Computed values

Measurements on NaCuHfS3 (Pnma) find a band gap of 1.5 eV (powder, diffuse reflectance). When orthorhombic NaCuHfS$_{3}$ (Cmcm) is calculated with HSE06 hybrid DFT, the theoretical smallest direct band-gap energy E$_{g}$,dir is 1.61 eV and the theoretical energy gap including spin-orbit interaction is 1.57 eV. We ran r2SCAN meta-GGA on monoclinic SrCdAlF$_{7}$ (P2/c) and found that its cell volume per atom is 12 Å^3/atom. We ran r2SCAN meta-GGA on trigonal Zn$_{3}$In (P$\bar{3}$) (non-spin-polarized) and found that its cell volume per atom is 18 Å^3/atom. We ran G₀W₀@r²SCAN on tetragonal AcS$_{2}$ (P4/mbm) and found that its smallest direct energy gap from single-shot GW with r²SCAN orbitals and eigenvalues is 1.89 eV and its minimum direct gap minus fundamental gap from G0W0 on top of r2SCAN is 0.07 eV. We ran r2SCAN meta-GGA on orthorhombic K$_{3}$SrF$_{5}$ (Cmcm) and found that its magnetic moment is 0.0 μB per atom. We ran r²SCAN+U on triclinic TiNb$_{2}$O$_{4}$ (P$\bar{1}$) and found that its E$_{form}$ is -2.7 eV/atom. We ran r2SCAN meta-GGA on LiSc2Cr3O6(CO3)2 (P-1) (remark: the magnetic order is undecided) and found that its maximum local moment m$_{max}$ is 2.34 Bohr magnetons, its volume magnetization μ$_{0M}$ is 0.00 T and its min(E$_{non}$-FM) − E$_{FM}$ is -115 meV per magnetic atom. We ran r2SCAN meta-GGA on orthorhombic Ti$_{2}$SiN$_{4}$ (Cmmm) and found that its mass density is 4.26 g/cc, its energy relative to competing phases is 98 meV/atom, its cohesive energy E$_{c}$ is 6.21 eV/atom and its density of states at the Fermi level is 0.07 per eV per atom. We ran r²SCAN+rVV10 on orthorhombic Er(OH)Se (Pnma) and found that its mass density is 6.94 g/cc and its energy relative to competing phases is -11 meV/atom. In the lab, SiO2 (phase not stated) shows a band gap of 9.0 eV (300 K). When cubic silica (Ia$\bar{3}$) is calculated with evGW0, the theoretical band gap E$_{g}$ is 10.3 eV. We ran r²SCAN+rVV10 on Ni2FeSe3 (Pmmn) and found that its mass density is 6.06 g/cc, its energy relative to competing phases is 58 meV/atom, its cohesive energy E$_{c}$ is 4.10 eV/atom and its density of states at the Fermi level is 0.69 per eV per atom. When triclinic Cr$_{5}$VO$_{10}$ (P1) is calculated with r²SCAN+U, the bulk modulus K is 209 GPa. When tetragonal Mn$_{6}$Ga$_{6}$AlSi$_{5}$ (P4mm) is calculated with r2SCAN meta-GGA, the mass density is 6.82 g/cc, the energy relative to competing phases is 134 meV/atom, the cohesive energy E$_{c}$ is 3.63 eV/atom and the density of states at the Fermi level is 0.09 per eV per atom. When triclinic Cr$_{5}$In$_{3}$Si$_{2}$ (P$\bar{1}$) is calculated with r2SCAN meta-GGA, the mass density is 6.49 g/cc, the cohesive energy E$_{c}$ is 3.42 eV/atom and the density of states at the Fermi level is 0.424 per eV per atom. We ran r2SCAN meta-GGA on Sc2Re (Fd-3m) and found that its cell volume per atom is 20 Å^3/atom. We ran r²SCAN+U on monoclinic La$_{3}$Mg$_{4}$Sb$_{5}$O$_{21}$ (C2) and found that its magnetic moment is 0.0 μB per atom.